Benchmark for NbI5 (P-1)

Volume: calculated: rev-vdW-DF2 37.82 Å³/atom; PET-OMat-S+D3(BJ) (machine-learned potential) 37.26 Å³/atom; PBE 46.54 Å³/atom; r2SCAN 41.84 Å³/atom; LDA 34.69 Å³/atom; r2SCAN+rVV10 38.5 Å³/atom; r2SCAN+D3 39.09 Å³/atom; HSEsol 38.61 Å³/atom; r2SCAN0 41.99 Å³/atom; PBEsol 37.21 Å³/atom; optB86b-vdW 37.79 Å³/atom; r2SCAN+D4 39.84 Å³/atom; r2SCANh 41.89 Å³/atom; HSE06 45.84 Å³/atom | experiment: 37.95 Å³/atom (diffraction)